Crystal & Space group & Case & Method & Remark & Result & experiment \\
\hline
LaSc$_4$InN$_6$ & C2/m, monoclinic & - & DFT-PBEsol & - & calculated minimum vertical band gap 1.388 eV & - \\
InAl$_2$GaSe$_6$ & - & 2D slab, +3.6% biaxial strain in its plane & optB88-vdW & - & calculated minimum vertical band gap 0.600 eV & - \\
CdCl$_2$ (cadmium dichloride) & R$\bar{3}$m, rhombohedral & +2% uniaxial strain along [11-20] & HSE06@PBE & - & calculated minimum vertical band gap 4.830 eV & unstrained CdCl2 (R-3m): band gap 6.4 eV (single crystal, near-normal-incidence reflectance) \\
PbAg$_2$O$_2$ & I4$_1$/amd, tetragonal & - & HSE06@PBE & - & calculated minimum vertical band gap 2.226 eV & - \\
wurtzite aluminium nitride & - & - & DFT (LDA) & - & calculated minimum vertical band gap 4.368 eV & band gap 6.2 eV (2H, 300 K) \\
smithsonite (zinc(II) carbonate) & - & - & GW (G₀W₀@PBE) & - & calculated minimum vertical band gap 7.317 eV & - \\
SiGe & Cm, monoclinic & +1.6% biaxial strain in the (001) plane, other dimensions held & HSE06@PBE & - & calculated minimum vertical band gap 1.046 eV & - \\
OsGe & P2$_1$3, cubic & +1.6% biaxial strain in the (111) plane, other dimensions held & HSE06@PBE & - & calculated minimum vertical band gap 0.839 eV & - \\
In$_5$AlN$_6$ & Cm, monoclinic & - & PBE0@PBE & doubtful: the smearing may have much effect on the result & calculated minimum vertical band gap 1.691 eV & - \\
Li$_2$HfWO$_6$ & R3, rhombohedral & -1.5% uniaxial strain along [0001] & HSE06@PBE & - & calculated minimum vertical band gap 4.992 eV & - \\
Cs2PbSnCl6 & P4/mmm & +5.4% shear strain between [110] and [001] & DFT-PBEsol & - & calculated minimum vertical band gap 0.975 eV & - \\
ZrTi3O8 & Cm & -3% biaxial strain in the (100) plane & vdW-DF-cx+U & - & calculated minimum vertical band gap 3.558 eV & - \\
monoclinic Li3CuB4C4 & P2/m & +3% uniaxial strain along [001] & PBEsol0 & - & calculated minimum vertical band gap 1.475 eV & - \\
Ca$_2$Br$_3$Cl & Pm, monoclinic & +2.4% uniaxial strain along [001], other dimensions held & optB86b-vdW & - & calculated minimum vertical band gap 4.492 eV & - \\
InAlN2 & I-42d & - & HSE06@PBE & - & calculated minimum vertical band gap 2.513 eV & Al0.5In0.5N (alloy, wurtzite, P63mc): optical gap 2.56 eV (film, sputtered on sapphire, degenerate n-type 10^20-10^21 cm-3, Burstein-Moss shifted) \\
Na5Cl3I2 & C2/m & +1% biaxial strain in the (001) plane & HSE06@PBE & - & calculated minimum vertical band gap 4.429 eV & - \\
NaMn$_2$InSe$_4$ & I$\bar{4}$2m, tetragonal & - & DFT-HSE06 & - & calculated minimum vertical band gap 2.732 eV; largest local spin magnetic moment μ$_{spin}$ 4.448 μB & - \\
BAl$_5$N$_5$P & P3m1, trigonal & +1.6% uniaxial strain along [0001] & rVV10 & - & calculated minimum vertical band gap 1.529 eV & - \\
wurtzite aluminum monophosphide & P6$_3$mc, hexagonal & at 3 GPa & HSE06@PBE & - & calculated minimum vertical band gap 3.346 eV & AlP (zincblende, F-43m) at ambient pressure: smallest direct gap 3.62 eV (298 K) \\
HfSe$_2$ (hafnium(IV) selenide) & P4$_2$/nmc, tetragonal & at 2 GPa & HSE06@PBE & - & calculated minimum vertical band gap 0.999 eV & HfSe2 (1T, P-3m1) at ambient pressure: smallest direct gap 2.02 eV (reflectivity) \\
M'-yttrium orthotantalate & P2/c, monoclinic & +1.5% biaxial strain in the (100) plane & HSE06@PBE & - & calculated minimum vertical band gap 6.343 eV & unstrained YTaO4 (C2/c): optical gap 5.0 eV (single crystal, absorption edge from Tauc plots of polarized transmittance) \\
GeSiO$_4$ & I$\bar{4}$, tetragonal & +0.75% biaxial strain in the (001) plane & HSE06@PBE & - & calculated minimum vertical band gap 6.546 eV & - \\
HfSiC$_2$ & R3m, rhombohedral & +2% biaxial strain in the (0001) plane & rev-vdW-DF2 & - & calculated minimum vertical band gap 1.367 eV & - \\
SrO (strontium monoxide) & P6$_3$/mmc, hexagonal & started as P63/mmc & GW (G₀W₀@PBE) & - & calculated minimum vertical band gap 4.583 eV & SrO (Fm-3m): smallest direct gap 5.79 eV (at X, at an unstated temperature, by optical measurements, on a single crystal) \\
ScInN$_2$ & C2/m, monoclinic & - & DFT-r2SCAN & - & calculated minimum vertical band gap 1.806 eV & - \\
SnSiO$_4$ & C2, monoclinic & +3% biaxial strain in the (100) plane & GLLB-SC & - & calculated minimum vertical band gap 4.899 eV & - \\
CdZnS2 & P3m1 & - & DFT (LDA) & - & calculated minimum vertical band gap 1.204 eV & - \\
Pb4Se3Te & C2/m & +1.5% biaxial strain in the (100) plane & PBEsol0 & - & calculated minimum vertical band gap 1.338 eV & - \\
GeSnO$_3$ & Pm$\bar{3}$m, cubic & - & DFT-PBEsol & doubtful & calculated minimum vertical band gap 2.393 eV & - \\
GeSiN$_2$O & Cm, monoclinic & -1.5% biaxial strain in the (100) plane & DFT-HSE06 & - & calculated minimum vertical band gap 5.848 eV & - \\
SnTe (stannous telluride) & P6$_3$/mmc, hexagonal & started as wurtzite & DFT-r2SCAN & - & calculated minimum vertical band gap 0.531 eV & SnTe (NaCl type, Fm-3m): band gap 0.3 eV \\
alpha-cristobalite SiO2 & P41212 & - & PBE0@PBE & - & calculated minimum vertical band gap 8.172 eV & SiO2 (P42/mnm): optical gap 8.75 eV (single crystal, 290 K, optical absorption threshold) \\